Calculated properties

Co5Pd3 (R3m), FM / r²SCAN+rVV10 / density of states within about 0.2 eV of the Fermi level 0.841 states/eV per atom / spin polarisation near the Fermi level -66.69 % / largest spin moment on one atom 2.162 μB
SrPd5Ge2 (Immm) / DFT-r2SCAN / lattice constant a 3.981 Å / lattice constant b 7.187 Å / lattice constant c 10.02 Å / density 8.860 g/cm³ / mean distance to the nearest neighbour 2.545 Å / shortest distance from Sr to its first shell of neighbours 3.259 Å
LuGaB2O6 (R-3), +3% biaxial strain in the (0001) plane, other dimensions held / DFT-r2SCAN / hole mass (harmonic mean over directions) 2.081 m_e / energy relative to the unstrained cell 25.26 meV/atom / mean in-plane stress, positive in tension 13.49 GPa
LuGa2Al4P7 (Imm2), pressurized to 1 GPa / DFT-PBEsol / hole mass (harmonic mean over directions) 0.490 m_e
Pd4Ge (P-1) / DFT-PBEsol / lattice constant a 5.224 Å / lattice constant b 5.268 Å / lattice constant c 6.495 Å / density 11.36 g/cm³ / mean distance to the nearest neighbour 2.494 Å
Ruddlesden-Popper Ba2SnO4 (I4/mmm), +2% uniaxial strain along [110] / DFT-HSE06 / calculated smallest direct gap 4.696 eV / median energy of the optical transitions 10.43 eV / energy relative to the unstrained cell 2.870 meV/atom / uniaxial stress, positive in tension 3.054 GPa
Cd4Mg3ZnS2Te6 (Cm), +4.5% shear strain between [010] and [100] / DFT-r2SCAN / hole mass (harmonic mean over directions) 0.377 m_e / energy relative to the unstrained cell 2.530 meV/atom / shear stress 0.579 GPa
H8Zn3P2O12 (P21/c) / CHGNet 0.3.0 (machine-learned potential) / shear modulus (Hill average) 19.27 GPa / Young's modulus (Hill average) 50.13 GPa / Poisson's ratio (Hill average) 0.301 / longitudinal speed of sound in a polycrystal 4.615 km/s / transverse speed of sound in a polycrystal 2.463 km/s / elastic Debye temperature 385.7 K
Ca3TiN3 (Cmcm) / SCAN+rVV10 / density of states within about 0.4 eV of the Fermi level 0.201 states/eV per atom
C3H9ClSn (P2_1/m), pressurized to 2 GPa / r²SCAN+D3(BJ) (remark: doubtful) / mean electron mass 1.61 electron masses
MnNbRh2 (P4/mmm), on the lattice of MnVRh2 / DFT-PBEsol / mean distance to the nearest neighbour 2.594 Å / mean distance from the Nb site to its 12 nearest neighbours 2.716 Å
Pt2NiAgCo8 (P2/m), -2% uniaxial strain along [010] / DFT-r2SCAN / volume 12.3 Å³ per atom
CdAs2S4 (R-3m) / PET-MAD-S 1.6+D3(BJ) (machine-learned potential) / lowest optical phonon at the zone centre (negative if imaginary) 44.33 cm⁻¹
MoVPt2Te8 (P2) / MS-B86bl (remark: doubtful) / density of states within about 0.4 eV of the Fermi level 0.352 states/eV per atom / spin polarisation near the Fermi level -10.01 % / largest spin moment on one atom 1.677 μB
Mn2Ni5Si (Pbam) / DFT-PBEsol / volume 11.0 Å³ per atom
LaCu2AsP (Fmm2) / AM05 (remark: doubtful: it includes the strain energy of another functional's geometry) / energy relative to the Cmcm order -0.696 meV/atom
RbBrCl2 (R-3m), -1% isotropic strain within the (0001) plane / DFT-PBEsol / calculated band gap 2.23 eV
Ni2Ge (P-62m), +1% isotropic strain within the (0001) plane / DFT-PBEsol / density of states within about 0.2 eV of the Fermi level 0.446 states/eV per atom / energy relative to the unstrained cell 1.860 meV/atom / mean in-plane stress, positive in tension 2.034 GPa
Cd3Hg2ZnTe6 (P3m1) / MACE-MPA-0 (machine-learned potential) / bulk modulus 35 GPa
PtCuZn4 (C2/m) / PET-OMAD-S (machine-learned potential) / bulk modulus 133 GPa
Rb2NiF5 (P4/mmm), opposite spins on successive (001) layers / DFT-PBEsol / largest spin moment on one atom 0.539 μB / energy relative to the ferromagnetic start -66.80 meV per Ni atom
Hf4GaO8 (F-43m), -0.5% biaxial strain in the (001) plane / r²SCAN+SOC / volume 14.9 Å³ per atom
TiO2 (I4_1/amd) / DFT (LDA) / volume 23.6 Å³ per atom [measured: TiO2 (P42/mnm): volume = 10.41 Å³/atom (diffraction)]
BaAlO3 (Pm-3m), constrained to the BaInO3 lattice / DFT-PBEsol / density of states within about 0.2 eV of the Fermi level 1.114 states/eV per atom / shear modulus (Hill average) 31.23 GPa / Young's modulus (Hill average) 77.65 GPa / elastic constant C11 71.94 GPa / elastic constant C12 39.62 GPa / elastic constant C44 48.44 GPa